We ran r2SCAN on the (100) surface of V9Ir (space group C2/m) (18.0 Å film) and found that its work function is 3.84 eV.
We ran EV93 on orthorhombic LaRu2GeN (space group Cmcm) and found that its electronic DOS in a window of about ±0.2 eV centered on the Fermi energy is 0.480 states/eV per atom.
We ran r²SCAN+rVV10 on substitutional Ag on the Pd site (AgPd) (site 3 of 3) in tetragonal Sr2Pd4Sn3As (space group P-4m2) (1 in every 16 substituted) (remark: doubtful: it includes the strain energy of another functional's geometry) and found that its substitution energy E_sub is 1.01 eV.
When a neutral F interstitial in TlPdF3 (space group Pm-3m) (40-atom cell) is calculated with OFR2, the electronic DOS in a window of about ±0.4 eV centered on the Fermi energy is 0.285 states/eV per atom.
We ran r²SCAN+rVV10 on substitutional Cd on the Al site (CdAl) in full-Heusler Co2FeAl (1 in every 8 substituted) (remark: doubtful) and found that its net spin magnetisation per cell is 40.91 Bohr magnetons.
We ran r²SCAN+rVV10 on a (1 1 0)-oriented surface of orthorhombic InCu3O2 (space group Cmce) (thickness t = 11.4 Å) and found that its electron affinity is 4.09 eV.
We ran r2SCAN on a (0001)-oriented surface of hexagonal ScTi3In3 (space group P63/m) (thickness t = 7.0 Å) and found that its work function is 4.26 eV.
When the (110) surface of TiVCoAl (space group F-43m) (10.5 Å film) is calculated with r²SCAN+rVV10, the largest local magnetic moment (spin contribution) is 2.353 Bohr magnetons.
When substitutional Ge on the Sb site (GeSb) (next to 1 Ga and 3 In) in monoclinic In6Ga2As5Sb3 (space group Pm) (1 in every 6 substituted) is calculated with SG4 (remark: doubtful: it includes the strain energy of another functional's geometry), the substitution energy E_sub is 0.47 eV.
We ran SevenNet-l3i5 (machine-learned potential) on a (1 1 0)-oriented surface of tetragonal VPd (space group P4/mmm) (thickness t = 9.4 Å) and found that its surface energy per unit area is 1.96 J/m².
We ran PBEsol on BaZnGa (space group Pnma) and found that its wavenumber of the lowest-lying optical phonon at the Brillouin zone centre (negative if imaginary) is 50.45 cm^-1.
When a neutral Ni vacancy (4-fold site) in IrNi3Ge2 (space group Pmc21) (24-atom cell) is calculated with r2SCAN, the average outward movement of the atoms coordinating the defect site is -0.113 angstrom and the maximum displacement of a host atom from its unrelaxed position is 0.141 angstrom.
We ran r2SCAN on orthorhombic BaSnS3 (space group Pnma) and found that its calculated band-gap energy is 1.19 eV.
When a (1 1 0)-oriented surface of tetragonal Ru4PdSi5 (space group P4/mmm) (thickness t = 4.1 Å) is calculated with HISS (remark: doubtful), the electronic DOS in a window of about ±0.2 eV centered on the Fermi energy is 0.277 states/eV per atom.
We ran r2SCAN on trigonal TiNb2Mo6 (space group P-31m) and found that its enthalpy of formation is -0.10 eV per atom.
When monoclinic Ca2Mg10AlGa3 (space group C2) is calculated with PET-OMat-S (machine-learned potential), the enthalpy of formation is -0.15 eV per atom.
We ran HSE06 on a (0 0 1)-oriented surface of orthorhombic InBr2 (indium dibromide) (space group Pnna) (thickness t = 5.2 Å) and found that its ionisation energy is 7.13 eV.
We ran OFR2 on a neutral H interstitial in Zr6B2CS3 (space group P-1) (36-atom cell, from the pure elements) (remark: doubtful: it includes the strain energy of another functional's geometry) and found that its ΔEf is 0.18 eV.
When substitutional Hg on the Ga site (HgGa) in tetragonal Ga2Se2Te (space group I41md) (1 in every 16 substituted) is calculated with r2SCAN (remark: doubtful: the moment doesn't fit the electron count, so bands are partly filled on this k-mesh), the calculated largest energy gap near the Fermi level is 1.925 eV and the calculated highest occupied to lowest unoccupied eigenvalue gap is 0.000 eV.
We ran r2SCAN on tetragonal SrCaMnO4 (space group I4mm) and found that its lattice parameter a is 3.734 angstrom and its lattice parameter c is 12.17 angstrom.
We ran OFR2 on rhombohedral PbTa2V2O11 (space group R-3m) and found that its median of the optical transition energies is 5.904 eV.
We ran WC on the neutral Y self-interstitial (Y_i) in tetragonal Y2PdAg (space group P4/mmm) (32-atom supercell) and found that its electronic DOS in a window of about ±0.4 eV centered on the Fermi energy is 0.746 states/eV per atom.
When a neutral Ru-site vacancy (VRu) (site 3 of 3) in tetragonal Ru3CuAl4 (space group P4/mmm) (32-atom supercell) is calculated with PBEsol, the electronic DOS in a window of about ±0.4 eV centered on the Fermi energy is 0.391 states/eV per atom.
When orthorhombic LaSO (space group Cmce) is calculated with PBEsol, the calculated largest energy gap near the Fermi level is 1.374 eV and the calculated highest occupied to lowest unoccupied eigenvalue gap is 1.374 eV. As measured, LaSO (Cmce) has a band gap of 2.56 eV (powder, diffuse reflectance).